First-principles data

| Formula | Symmetry | System | Functional | Remark | Result | observed |
|---|---|---|---|---|---|---|
| (100) SrO3 surface | Aea2, #41 | 14.7 Å thin film | HSE12 | - | CBM depth below vacuum 0.71 eV | - |
| Sc2Pd2Pb | P4/mbm, #127 | - | HSE06 | - | density of electronic states g(E) within roughly 0.4 eV on either side of the Fermi level 0.384 states/eV per atom | - |
| Pb2SSe | Cmmm | - | HSE06 | - | computed largest gap near EF 0.784 eV; computed HOMO-LUMO gap 0.784 eV | PbS0.5Se0.5 (alloy, Fm-3m): band gap = 0.33 eV (300 K) |
| CuHf2Bi3 | P-4m2 | As substituting for Bi (8-fold site), 1 in 12 | r2SCAN | - | energy of substitution -0.91 eV | - |
| ZnPVO5 | C2/c | - | r2SCAN | - | computed HOMO-LUMO gap 0.524 eV | - |
| Sc6RuP2 | P31m, #157 | neutral interstitial H, 27-atom host supercell | r2SCAN | - | density of electronic states g(E) within roughly 0.4 eV on either side of the Fermi level 0.837 states/eV per atom | - |
| Sc2Cu2Bi | P4/mbm, #127 | neutral missing Sc atom, 30-atom host supercell | GAM | - | density of electronic states g(E) within roughly 0.4 eV on either side of the Fermi level 0.683 states/eV per atom | - |
| (11-20) LaAg2Zn surface | R-3m, #166 | 6.9 Å thin film | HSE06 | doubtful: it includes the strain energy of another functional's geometry | surface energy per unit area 0.89 J/m² | - |
| Ti3Ru2Fe | P4/mmm, #123 | - | r2SCAN | doubtful: the average over energy may be far from the value at the Fermi level itself, and can even change the other way | density of electronic states g(E) within roughly 0.4 eV on either side of the Fermi level 0.317 states/eV per atom | - |
| Hg2Zn3SeTe4 | Cm, #8 | - | PBEsol | - | volume per atom 29.4 Å^3/atom | - |
| CaMnReO8 | Cm, #8 | - | r2SCAN+D3(BJ) | - | CaMn2O8–CaRe2O8 mixing energy (P-3m1 endmembers as reference) -2.227 meV/atom | - |
| SrCdSbBr | R-3m | Se substituting for Sb, 1 in 8 | PET-OMat-S+D3(BJ) (machine-learned potential) | - | energy of substitution -0.81 eV | - |
| (110) RhZnSn surface | F-43m, #216 | 8.6 Å thin film | PBEsol | - | work function Φ 4.45 eV | - |
| Ti3Se | P1, #1 | - | r2SCAN+D3(BJ)-ATM | - | density of electronic states g(E) within roughly 0.4 eV on either side of the Fermi level 0.768 states/eV per atom | - |
| CaGe2O5 | P-1, #2 | Ge-site Rh (site 1 of 3), substituted fraction x = 1/8 | HSE06 | doubtful: two programs disagree under PBEsol | energy of substitution 3.06 eV | - |
| Zr4PtCu | P4/mmm, #123 | - | r2SCAN | - | density of electronic states g(E) within roughly 0.2 eV on either side of the Fermi level 0.598 states/eV per atom | - |
| NiAuSnSb | P3m1 | (11-20) surface, 4.1 Å film | HISS+SOC | - | density of electronic states g(E) within roughly 0.2 eV on either side of the Fermi level 0.368 states/eV per atom | - |
| (001) TiNb2 surface | I4/mmm, #139 | 9.6 Å thin film | optB88-vdW | doubtful: it includes the strain energy of another functional's geometry | surface energy per unit area 2.54 J/m² | - |
| Ti5Ru6Zn | Immm, #71 | neutral missing Ru atom (next to 6 Ru, 6 Ti and 2 Zn), 24-atom host supercell | r2SCAN+SOC | - | density of electronic states g(E) within roughly 0.4 eV on either side of the Fermi level 0.477 states/eV per atom | - |
| Ta2W3 | R-3m, #166 | - | HSE06 | - | computed VBM–CBM gap 0.00 eV | - |
| Ni3InSnSe2 | R-3m, #166 | - | rev-vdW-DF2 | - | density of electronic states g(E) within roughly 0.4 eV on either side of the Fermi level 0.575 states/eV per atom | - |
| CaMnNiP2 | I-4m2, #119 | neutral missing P atom, relative to the pure elements, supercell of 25 atoms | PET-OMat-S (machine-learned potential) | - | defect formation energy 2.79 eV | - |
| (110) Sc2RuNi surface | P4/mmm, #123 | 13.5 Å thin film | HSE06 | - | computed VBM–CBM gap 0.00 eV | - |
| (100) BaAgGaGe2 surface | I-4m2, #119 | 9.2 Å thin film | TM | - | work function Φ 3.38 eV | - |